First-principles data

* MoRu₃Ge₂ [#123]: PET-OMAD-S (machine-learned potential) (remark: without LO-TO splitting) top optical phonon 262 cm-1
* CuPt-ordered InAlP2 [R3m], at 1.5 GPa: r2SCAN (remark: without LO-TO splitting) top optical phonon 434 cm-1
* Al₂NP [#115]: PET-OMat-S (machine-learned potential) (remark: without LO-TO splitting) top optical phonon 589 cm-1
* Al₆P₂AsSb₃ [#156], +3% (112̄0) biaxial strain, out-of-plane dimension fixed: PET-OMAD-S (machine-learned potential) (remark: without LO-TO splitting) top optical phonon 386 cm-1
* rock-salt AgCl, uniaxial strain ε = -0.8% along [111]: PBEsol (remark: without LO-TO splitting) top optical phonon 118 cm-1; vs experiment: unstrained AgCl (Fm-3m): highest zone-centre phonon = 105 cm⁻¹ (290 K, far-infrared reflection)
* ordered ZnS₀.₅Se₀.₂₅Te₀.₂₅ [#121]: r2SCAN (remark: without LO-TO splitting) top optical phonon 293 cm-1
* In₂AlN₂Sb [#156]: LDA (remark: without LO-TO splitting) top optical phonon 588 cm-1
* LiTiRhPb [#216], under an applied pressure of 5 GPa: r2SCAN (remark: without LO-TO splitting) top optical phonon 399 cm-1
* Mg3ZnO4 [R-3m]: PBEsol (remark: without LO-TO splitting) top optical phonon 649 cm-1
* B5PAs3Sb [R3m]: r2SCAN (remark: without LO-TO splitting) top optical phonon 766 cm-1
* KLu2FeO6 [R-3]: CHGNet 0.3.0+D3(BJ) (machine-learned potential) (remark: without LO-TO splitting) top optical phonon 712 cm-1
* Ca₂P₂O₇ [#12]: PBEsol (remark: without LO-TO splitting) top optical phonon 1079 cm-1
* CdSc₂Se₄ [#111]: r2SCAN (remark: without LO-TO splitting) top optical phonon 286 cm-1
* Bi2Se3 [R-3c], on the lattice of Bi2S3: r2SCAN (remark: without LO-TO splitting) top optical phonon 207 cm-1; vs experiment: unstrained Bi2Se3 (R-3m): highest zone-centre phonon = 173 cm⁻¹ (Raman)
* YScCS [#187]: HSE06 (remark: without LO-TO splitting) top optical phonon 599 cm-1
* BeCd₂O₃ [#44], -2.4% (001) biaxial strain, out-of-plane dimension fixed: PBEsol (remark: without LO-TO splitting) top optical phonon 800 cm-1
* double perovskite NaLa₂TaO₆, +0.75% shear deformation between [010] and [100]: r2SCAN (remark: without LO-TO splitting) top optical phonon 738 cm-1
* PdCu₄In [#216]: SevenNet-0 (machine-learned potential) (remark: without LO-TO splitting) top optical phonon 310 cm-1
* MoTi5C4Si2 [P3m1]: SevenNet-l3i5 (machine-learned potential) (remark: without LO-TO splitting) top optical phonon 671 cm-1
* BaSrSe2O8 [R-3]: PBEsol (remark: without LO-TO splitting) top optical phonon 870 cm-1
* SrRuRhAs2 [I-4m2]: PET-MAD-S 1.6 (machine-learned potential) (remark: without LO-TO splitting) top optical phonon 264 cm-1
* TaCoRh [#12]: r2SCAN (remark: without LO-TO splitting) top optical phonon 261 cm-1
* Mg2Cd2Zn2Se5S [C2]: r2SCAN (remark: without LO-TO splitting) top optical phonon 331 cm-1
* CdAlSiN₃ [#4], (100) in-plane biaxial strain of -1.5%: SevenNet-0 (machine-learned potential) (remark: without LO-TO splitting) top optical phonon 872 cm-1
* ZnO [#216], uniaxial strain ∥ [001]: +2.4%, transverse dimensions constant: r2SCAN (remark: without LO-TO splitting) top optical phonon 379 cm-1; vs experiment: unstrained ZnO (P63mc): highest zone-centre phonon = 551.7 cm⁻¹ (single crystal, 10 K, inelastic neutron scattering)
* hexagonal MoP, +3% (112̄0) biaxial strain, out-of-plane dimension fixed: HSE03 (remark: without LO-TO splitting) top optical phonon 385 cm-1; vs experiment: unstrained MoP (P-6m2): highest zone-centre phonon = 409 cm⁻¹ (single crystal, Raman at room temperature)
* ZnHgS2 [Pmn21], +1.5% biaxial strain in the (001) plane: Stillinger-Weber (force field) (remark: without LO-TO splitting) top optical phonon 531 cm-1
* HfSn2S2Se4 [P3m1]: r2SCAN+rVV10 (remark: without LO-TO splitting) top optical phonon 328 cm-1
* PNSe [#24]: r2SCAN (remark: without LO-TO splitting) top optical phonon 1104 cm-1
* ordered Sc₃Si₀.₅Ge₀.₅C [#225], (001) in-plane biaxial strain of +0.8%: r2SCAN (remark: without LO-TO splitting) top optical phonon 594 cm-1
* NiCu₄Al₅ [#123]: PBEsol (remark: without LO-TO splitting) top optical phonon 370 cm-1
* Hf₃Se₂ [#139]: rVV10 (remark: without LO-TO splitting) top optical phonon 184 cm-1